## BaTeI [Immm]
PET-MAD-S 1.6 (machine-learned potential) results
bulk modulus: 17 GPa

## ordered Sn₀.₈Ge₀.₂Te [I4]
PBEsol results
bulk modulus: 44 GPa
experimental value: Sn0.8Ge0.2Te (alloy, Fm-3m): bulk modulus = 36.89 GPa (diamond-anvil synchrotron X-ray diffraction at room temperature)